Simulation summary

With HISS, we obtain for tellurobismuthite (bismuth telluride) (+0.8% uniaxial strain parallel to [0001]) a theoretical lowest direct bandgap of 1.014 eV and a hole conductivity effective mass (directional harmonic mean) of 0.182 m₀. In experiments on unstrained Bi2Te3 (R-3m), the smallest direct gap is 0.18 eV and the hole mass is 0.2 m_e (300 K).
Calculations on InGaSSe (R3m) (+1.6% biaxial strain in the (0001) plane, other dimensions held) with HSE06+D3 yield a theoretical lowest direct bandgap of 1.309 eV, a strain energy per atom of 4.078 meV/atom and a direction-averaged in-plane stress σ$_{ip}$ (positive for tension) of 1.639 GPa.
With DD-RSH-CAM, we obtain for fluorine (R$\bar{3}$m) (under 4 GPa) a theoretical lowest direct bandgap of 12.38 eV.
Calculations on ordered GaTe$_{0.5}$Se$_{0.5}$ (P$\bar{3}$m1) with HSE12s (remark: doubtful: the result may owe much to the strain of another method's geometry) yield a theoretical lowest direct bandgap of 1.067 eV. Experimentally, GaTe0.5Se0.5 (alloy, monoclinic, C2/m) has a band gap of 1.8 eV (nanostructure, photoluminescence).